Calculated properties

crystal	symmetry	case	functional	remark	result	experiment
TiSb	#194	wurtzite starting geometry	GGA-PBEsol	-	DOS near EF (about ±0.2 eV) 1.341 states/eV per atom; Fermi velocity averaged over the Fermi surface 2.192 10⁵ m/s; energy relative to the P63/mmc phase 418.5 meV atom⁻¹	-
Ag4TeO5	#2	-	GGA-PBEsol	-	volume 13.8 Å3/atom	-
MnCuZnAl	#99	-	PET-OMat-S (machine-learned potential)	-	C44 93.33 GPa; Voigt-Reuss-Hill Poisson ratio ν_VRH 0.291; longitudinal sound speed in the polycrystalline material 5.380 km/s; polycrystalline transverse sound velocity 2.920 km/s; ΘD (elastic) 410.6 K	-
RhCuAl2	#225	-	GGA-PBE	-	B0 156 GPa	-
InGaY2N4	#111	-	SevenNet-l3i5+D3(BJ) (machine-learned potential)	-	B0 134 GPa	-
BaSc2ZrO6	#123	using the BaAl2ZrO6 cell parameters	GGA-PBEsol	-	electron effective mass 0.56 mₑ	-
MgCd3S2Se2	#38	biaxial ε∥ = +1.2%, (010) plane	GGA-PBEsol	-	hole effective mass (harmonic mean over directions) 0.289 mₑ; strain energy per atom 1.738 meV atom⁻¹; avg. in-plane stress (+ = tension) 1.002 GPa	-
rock-salt LiCl	-	-	r²SCAN	-	volume 16.6 Å3/atom	volume 17.00 Å³/atom (diffraction)
GeSc2SeTe3	#44	uniaxially strained by +1.5% along [010]	DFT-LDA	-	unit-cell parameter a 5.642 Å; lattice constant b 5.821 Å; unit cell dimension c 11.08 Å; calculated density 5.698 g/cm3; average nearest-neighbor distance 2.729 Å; minimum distance from Ge to its nearest neighbors 2.581 Å	-
Ba2CuTeSe6	#87	-	GGA-PBEsol	-	volume 27.7 Å3/atom	-
LaMn5Co2O12	#12	-	PBE+U	-	magnetic moment per atom 1.20 μB per atom	-
Nb3Zn	#25	-	GGA-PBE	without LO-TO splitting	highest phonon wavenumber at q = 0 (without LO–TO splitting) 205 1/cm	-
BiGe2SbS5	-	sheet, +1.5% biaxial strain in its plane	PET-OMat-S (machine-learned potential)	-	strain energy per atom 3.059 meV atom⁻¹; mean in-plane 2D stress (positive = tensile) 2.140 N/m	-
Ge3Si3N8	#6	biaxial ε∥ = +1.2%, (100) plane	GGA-PBE	-	distance from Si to its farthest first-shell neighbor 1.801 Å; strain perpendicular to the (100) plane -0.900 %	-
Co2RuAl	Fm-3m	on the lattice of Co2FeAl	LAK	-	DOS near EF (about ±0.2 eV) 0.235 states/eV per atom; Fermi velocity averaged over the Fermi surface 8.138 10⁵ m/s; spin polarization around the Fermi energy 31.44 %; max. atomic spin moment ms 1.693 Bohr magnetons	-
Si6Ge5C	#8	-	DFT-LDA	doubtful: it includes the strain energy of another functional's geometry	enthalpy of formation 0.11 eV atom⁻¹	-
ZrMnCu2	P4mm	-	DFT-LDA	doubtful: it includes the strain energy of another functional's geometry	enthalpy of formation 0.18 eV atom⁻¹	-
GeSn2SiO8	C2/m	-	MACE-MPA-0 (machine-learned potential)	-	B0 206 GPa	-
CsY2CAs	P4mm	-0.5% biaxial strain in the (001) plane	GGA-PBE	-	calculated direct gap Eg,dir 0.415 eV	-
Nd2NiO4	#139	-	PBE+U	not the ground state	max. atomic spin moment ms 2.863 Bohr magnetons	Nd2NiO4 (low-temperature tetragonal (LTT) Ruddlesden-Popper, P42/ncm): ordered moment 3.2 μB (powder, for Nd, 1.5 K, earlier experiment)
Pb3Zr2O7	I4/mmm	-	GGA-PBEsol	-	unit-cell parameter a 4.139 Å; unit cell dimension c 20.93 Å; calculated density 8.482 g/cm3; average nearest-neighbor distance 2.189 Å	-
BiVO4	#119	external pressure of 5 GPa	SevenNet-l3i5 (machine-learned potential)	-	volume 14.2 Å3/atom	BiVO4 (Pbcn) at ambient pressure: volume 13.51 Å³/atom (diffraction)
CdHgS2	#156	-	DFT-LDA	doubtful: the gap is so narrow that the bands may be crossed or inverted	calculated direct gap Eg,dir 0.046 eV	-
In2Al2PSb3	Pmm2	-	SevenNet-l3i5 (machine-learned potential)	-	B0 47 GPa	-